DD-RSH-CAM predicts that monoclinic lead(II) sulfide (No. 11) (under 3 GPa) has a calculated Eg (direct) of 1.157 eV. Experiment gives PbS (rocksalt, Fm-3m) at ambient pressure a smallest direct gap of 0.41 eV (300 K). TPSSh gives triclinic InGaSb₂O₈ (No. 2) a calculated Eg (direct) of 2.157 eV. HSE06 predicts that orthorhombic MgScAlS₄ (No. 74) has a calculated Eg (direct) of 2.093 eV. r²SCAN+D4 gives BaCa2SeO6 (R-3) (-2% biaxial strain in the (0001) plane) a calculated Eg (direct) of 3.699 eV. HSE06 gives GaAl2P3 (I-4m2) a calculated Eg (direct) of 2.622 eV. HSE06 gives rhombohedral Ga₃AlP₂Sb₂ (No. 160) a calculated Eg (direct) of 0.286 eV. HISS gives orthorhombic tridymite (silicon dioxide) (No. 20) (+2% biaxial strain in (100), no Poisson relaxation) a calculated Eg (direct) of 8.238 eV. Measurements on unstrained SiO2 (P42/mnm) find an optical gap of 8.75 eV (single crystal, 290 K, optical absorption threshold). HSE06 gives orthorhombic FrK₄Br₅ (No. 71) (+3.6% axial strain in the [010] direction) a calculated Eg (direct) of 5.240 eV. LDA gives rhombohedral WSTe (No. 160) (-1.5% biaxial strain in (0001), no Poisson relaxation) a calculated Eg (direct) of 1.386 eV. revTPSS gives cubic LiZrRhSn (No. 216) a calculated Eg (direct) of 1.899 eV. optB86b-vdW gives monoclinic RbKLiAs (No. 11) a calculated Eg (direct) of 0.884 eV. PBEsol predicts that Ga2AlBAs4 (P3m1) (on the lattice of Ga2AlBP4) (remark: doubtful: the gap is so narrow that the bands may be crossed or inverted) has a calculated Eg (direct) of 0.136 eV.